Computed values

When the (311) surface of Cu (Fm-3m) is measured, the work function is 4.42 eV ((311) face). When the (311) surface plane of Cu (Fm3̄m, #225) is calculated with DFT-PBEsol, the work function is 4.58 eV. We ran DFT-r2SCAN on the (101̄1) surface plane of Na₂ZnIn₃ (R3̄m, #166) and found that its work function is 3.23 eV. We ran DFT-r2SCAN on the (112̄0) surface plane of Hf₅ZnSb₃ (P6₃/mcm, #193) and found that its work function is 3.76 eV. We ran DFT-r2SCAN on the (100) surface plane of Sc₆Pd₅ (Immm, #71) and found that its work function is 3.58 eV. When the (331) surface of Cu2HfIn (Fm-3m) is calculated with DFT-r2SCAN, the work function is 4.63 eV. When the (111) surface plane of W₃B₂ (Cmmm, #65) is calculated with DFT-r2SCAN, the work function is 4.89 eV. When the (011̄8) surface plane of Pr₄N₃ (R3̄m, #166) is calculated with DFT-r2SCAN, the work function is 2.51 eV. When the (102) surface of CaCo2As2 (I4/mmm) is calculated with DFT-r2SCAN, the work function is 4.30 eV. When the (100) surface of GdPt2O4 (I41/a) is calculated with DFT-r2SCAN, the work function is 5.66 eV. When the (210) surface plane of Nb₃Pd (Pm3̄n, #223) is calculated with DFT-r2SCAN, the work function is 4.04 eV. When the (10-1) surface of Rb2Sb3Te6 (C2/m) is calculated with r²SCAN+rVV10, the work function is 4.46 eV. When the (011̄3) surface plane of Ir₂Cu (P3̄m1, #164) is calculated with DFT-r2SCAN, the work function is 4.79 eV. We ran DFT-r2SCAN on the (102) surface plane of LiCa₃Ni (Pnma, #62) (spin-paired calculation) and found that its work function is 2.68 eV. When the (010) surface plane of Mn₅Fe (Cmmm, #65) is calculated with DFT-r2SCAN, the work function is 4.04 eV. As measured, MoSi2 (I4/mmm) has a work function of 4.73 eV. When the (103) surface plane of α-MoSi₂ is calculated with r²SCAN+rVV10, the work function is 4.65 eV. When the (041) surface plane of YTe₅ (Cmcm, #63) is calculated with r²SCAN+D4, the work function is 4.95 eV. We ran DFT-r2SCAN on the (111) surface plane of LaAgSb₂ (P4/nmm, #129) and found that its work function is 3.86 eV. When the (101) surface plane of CuAl2-type FeSn₂ is calculated with DFT-r2SCAN, the work function is 4.29 eV. We ran DFT-r2SCAN on the (110) surface plane of Ba₅Mg₄Ag₄ (I4/m, #87) and found that its work function is 2.26 eV. When the (112̄0) surface plane of Pd₂In₃ (P3̄m1, #164) is calculated with DFT-r2SCAN, the work function is 4.46 eV. We ran DFT-PBEsol on the (0001) surface plane of CrSi2-type TaGe₂ and found that its work function is 4.43 eV. When the (210) surface of ScNiSn (Pnma) (no spin) is calculated with DFT-r2SCAN, the work function is 3.86 eV. We ran DFT-r2SCAN on the (001) surface plane of Cu₁₀In₇ (C2/m, #12) and found that its work function is 4.26 eV. When the (113) surface of HfCuGeAs (P4/nmm) is calculated with DFT-r2SCAN, the work function is 4.61 eV. When the (21-30) surface of Nb2RuAl3 (P63/mmc) is calculated with DFT-r2SCAN, the work function is 4.18 eV. When the (201) surface plane of Hf₂Ti₃C₄ (C2/m, #12) is calculated with DFT-r2SCAN, the work function is 3.53 eV. We ran DFT-r2SCAN on the (001) surface of MoPt3 (Pmmn) and found that its work function is 5.31 eV. We ran DFT-r2SCAN on the (012) surface plane of Y₄ZnS₂ (Cmcm, #63) and found that its work function is 3.52 eV. When the (112̄1) surface plane of beta-Nb₂C is calculated with DFT-r2SCAN, the work function is 4.30 eV. We ran DFT-r2SCAN on the (010) surface plane of HfNb₂Mo (Immm, #71) and found that its work function is 4.56 eV. When the (110) surface plane of ScAsS (P4/nmm, #129) is calculated with DFT-r2SCAN, the work function is 4.47 eV. We ran DFT-r2SCAN on the (110) surface plane of C11b TaNi₂ (spin-paired calculation) and found that its work function is 4.81 eV.